Computed values

[r²SCAN+rVV10] rhombohedral ThHf2Te6 (space group R-3): total magnetic moment per atom = 0.0 μB per atom
[r2SCAN meta-GGA] rhombohedral Rb2Si4O9 (space group R-3m): total magnetic moment per atom = 0.0 μB per atom
[r2SCAN meta-GGA] tetragonal Sc2BeSi2 (space group P4/mbm): total magnetic moment per atom = 0.0 μB per atom
[r²SCAN+U+rVV10] orthorhombic sodium manganese dioxide: total magnetic moment per atom = 0.0 μB per atom
[r²SCAN+U] trigonal barium manganese niobate (space group P-3m1): total magnetic moment per atom = 0.0 μB per atom; vs measured: saturation moment per atom 0.3267 μB (polycrystal, in a saturating field, 1.5 K, dc magnetization up to 35 T)
[r²SCAN+rVV10] LuTiO3 perovskite: total magnetic moment per atom = 0.2 μB per atom
[r²SCAN+rVV10] CsPbBr2Cl (space group P4/mmm): total magnetic moment per atom = 0.0 μB per atom
[r2SCAN meta-GGA] rhombohedral YPaO4 (space group R-3m): total magnetic moment per atom = 0.0 μB per atom
[r2SCAN meta-GGA] tetragonal UPuO4 (space group P4/mmm): total magnetic moment per atom = 1.0 μB per atom
[r²SCAN+rVV10] monoclinic potassium tetraiodozincate (space group P21/m): total magnetic moment per atom = 0.0 μB per atom
[rev-vdW-DF2] monoclinic Ga2SnBr8 (space group C2/m): total magnetic moment per atom = 0.0 μB per atom
[r²SCAN+rVV10] Cs2CuAuBr6 (space group P4/mmm): total magnetic moment per atom = 0.0 μB per atom